First-principles data

## HfSSe, two-dimensional (2D) nanosheet, biaxially strained in plane by +0.5%
GGA-PBEsol results
remark: without LO-TO splitting
top optical phonon: 306 cm⁻¹

## RuCoZr2Si8 [P2/m], at 2.5 GPa
GGA-PBE results
density of states within about 0.4 eV of the Fermi level: 0.353 states/eV per atom

## WC-type niobium nitride
AM05 results
volume: 10.7 Å³ per atom
expt.: volume 10.44 Å³/atom (diffraction)

## WSSe [Pm], (001) in-plane biaxial strain of -1.2%
PBE+D3(BJ) results
remark: doubtful
mean electronic relative permittivity: 12.37
long-wavelength refractive index (mean over directions): 3.517

## CdZn4SSe4 [Imm2]
PBEsol+U results
volume: 22.2 Å³ per atom

## Co7Pd3 [P3m1]
PET-OMat-S (machine-learned potential) results
shear modulus (Hill average): 79.67 GPa
Young's modulus (Hill average): 208.2 GPa
elastic constant C11: 301.3 GPa
elastic constant C12: 137.2 GPa
elastic constant C13: 106.8 GPa
elastic constant C33: 311.9 GPa

## zinc tin oxide ZnSnO2 [P4mm]
GW (G0W0@PBE) results
calculated band gap: 2.40 eV

## Sn4Si4C5Ge3 [P3m1], +2.4% biaxial strain in the (0001) plane
r²SCAN+rVV10 results
density of states within about 0.4 eV of the Fermi level: 0.145 states/eV per atom

## strontium carbide-I, +3% axial strain along [001] at fixed cross-section
r²SCAN results
calculated band gap: 2.07 eV

## intermetallic Mg7La [P4/mmm], (001) in-plane biaxial strain of +1%
GGA-PBEsol results
lattice constant a: 5.019 Å
lattice constant c: 7.877 Å
density: 2.586 g/cm³
mean distance to the nearest neighbour: 3.145 Å
shortest distance from La to its first shell of neighbours: 3.286 Å
longest distance from La to its first shell of neighbours: 3.549 Å

## intermetallic MnFe3Pd2Ni2 [P4mm]
GGA-PBEsol results
net moment: 1.79 μB per atom

## zinc silicon nitride (ZnSiN2) [P-6m2]
GGA-PBEsol results
density of states within about 0.2 eV of the Fermi level: 0.398 states/eV per atom
mean Fermi velocity: 3.600 10⁵ m/s